1. AuCu2Li (space group I-4m2, no. 119), +1.6% equibiaxial strain in (110): LAK D(E) averaged from about 0.2 eV below to about 0.2 eV above EF 0.251 states/eV per atom, mean Fermi velocity ⟨vF⟩ 10.37 10⁵ m/s
2. Mg2HfGeO6 (space group R3, no. 146), R3 atomic arrangement with 54% mixed pairs: hybrid DFT (HSE06) ρ 6.323 g/cm^3, ⟨dNN⟩ 1.937 angstrom, cell length a 5.121 angstrom, cell parameter along the c axis 27.45 angstrom
3. SiC (space group P3m1, no. 156): hybrid DFT (HSE06) calculated direct gap Eg,dir 3.546 eV, Voigt–Reuss–Hill shear modulus 180.8 GPa, E_VRH 426.3 GPa, elastic stiffness c11 514.0 GPa, elastic stiffness c12 104.8 GPa, elastic stiffness c13 49.05 GPa; vs lab value: SiC (cubic, F-43m): smallest direct gap 6.0 eV (300 K); SiC (hexagonal, P63mc): Young's modulus 400 GPa; SiC (phase not stated): shear modulus 169 GPa (296 K, listed among synthetic fibers)
4. CoCuAl2 (space group I4/mmm), -2% uniaxial strain along [110]: WC D(E) averaged from about 0.2 eV below to about 0.2 eV above EF 0.475 states/eV per atom
5. Y3Co7Pt2 (space group R-3m, no. 166): hybrid DFT (HSE06) (remark: doubtful) formation enthalpy -0.44 eV atom⁻¹
6. NbNi8 (space group I4/mmm, no. 139), +1.5% (100) biaxial strain, out-of-plane dimension fixed: SevenNet-l3i5 (machine-learned potential) elastic strain energy 6.683 meV atom⁻¹, average in-plane normal stress (+ tensile, − compressive) 6.007 GPa
7. ZnRhSi2 (space group P4/nmm): DFT (r2SCAN) average volume per atom 14.5 A^3/atom
8. C20H16Br2 (space group P-1, no. 2), +1.5% equibiaxial strain in (001): HSE06+D3 average volume per atom 10.9 A^3/atom; vs lab value: unstrained C20H16Br2 (P-1): volume 10.60 Å³/atom (133 K, diffraction)
9. MoC (space group P63/mmc, no. 194): MS2 calculated band-gap energy 0.00 eV; vs lab value: MoC (phase not stated): band gap 0 eV (a metal, no gap)
10. ScAgCu4 (space group F-43m, no. 216): DFT-PBEsol lowest ω_opt(Γ) (< 0 if imaginary) 107.2 cm⁻¹
11. Pb3Ge2Sn (space group I-4m2): DFT (r2SCAN) elastic stiffness c33 54.69 GPa, elastic stiffness c44 21.69 GPa, polycrystalline P-wave velocity 2.937 km/s
12. Co3Pt (space group P-6m2, no. 187): DFT-PBEsol D(E) averaged from about 0.2 eV below to about 0.2 eV above EF 0.924 states/eV per atom, mean Fermi velocity ⟨vF⟩ 3.342 10⁵ m/s, spin polarization P close to the Fermi level -63.15 %, maximum local spin moment 1.726 μB, orbital part of the moment on the most strongly magnetic element 0.085 μB
13. Pb5Sn2S7 (space group Immm, no. 71): PET-MAD-S 1.6 (machine-learned potential) lowest ω_opt(Γ) (< 0 if imaginary) -123.1 cm⁻¹
14. Y3GeS2 (space group C2/c): MACE-MPA-0 (machine-learned potential) (remark: without LO-TO splitting) ω_max(Γ) 251 cm⁻¹
15. YInSe3 (space group R3m, no. 160): HSEsol calculated band-gap energy 1.42 eV
16. Cu4CdSnS6 (space group P2/m, no. 10): hybrid DFT (HSE06) formation enthalpy -0.24 eV atom⁻¹